DFT results

According to SevenNet-0 (machine-learned potential), CuHg2GaSe2S2 (Cm) (2 + 2 superlattice) has a shear modulus (Hill average) of 15.06 GPa, a Young's modulus (Hill average) of 41.16 GPa, a Poisson's ratio (Hill average) of 0.367, a longitudinal speed of sound in a polycrystal of 3.345 km/s, a transverse speed of sound in a polycrystal of 1.534 km/s and an elastic Debye temperature of 177.1 K.
At the EAM (force field) level, Fe3Pt4Ni (I4/mmm) shows a shear modulus (Hill average) of 55.05 GPa, a Young's modulus (Hill average) of 152.0 GPa, an elastic constant C11 of 271.4 GPa, an elastic constant C12 of 188.3 GPa, an elastic constant C13 of 194.8 GPa and an elastic constant C33 of 221.2 GPa.
According to SevenNet-l3i5 (machine-learned potential), YTaO4 (Cmc21) has a shear modulus (Hill average) of 63.50 GPa, a Young's modulus (Hill average) of 158.6 GPa, a highest zone-centre vibration of the computed cell of 884.1 cm⁻¹, a Poisson's ratio (Hill average) of 0.249, a longitudinal speed of sound in a polycrystal of 5.296 km/s and a transverse speed of sound in a polycrystal of 3.062 km/s. In the lab, YTaO4 (P2/c) shows a Young's modulus of 182 GPa (film, nanoindentation).
At the MACE-MPA-0 (machine-learned potential) level, CuPtAl3 (P2/c) (2 + 2 superlattice) shows a shear modulus (Hill average) of 63.14 GPa, a Young's modulus (Hill average) of 163.3 GPa, a Poisson's ratio (Hill average) of 0.293, a longitudinal speed of sound in a polycrystal of 5.456 km/s, a transverse speed of sound in a polycrystal of 2.950 km/s and an elastic Debye temperature of 392.8 K.